First-principles data

BiSbTe3 (R3m, rhombohedral), two-dimensional (2D) nanosheet, 1-layer / r2SCAN+D4 (remark: doubtful) / CBM depth below vacuum 4.19 eV
wurtzite GaN (P63mc), (10-10) surface, 5.6 Å film / PBE0@PBE / CBM depth below vacuum 3.30 eV [lab value: electron affinity 4.06 eV ((10-10) face, scanning tunnelling spectroscopy in vacuum)]
SnGe4Se2Te3(010) slab (Cm, monoclinic), 6.2 Å thick film / PBE / CBM depth below vacuum 4.17 eV
alpha-Mg3Bi2(11-20) slab, 4.7 Å thick film / revPBE+D3(BJ) / CBM depth below vacuum 3.20 eV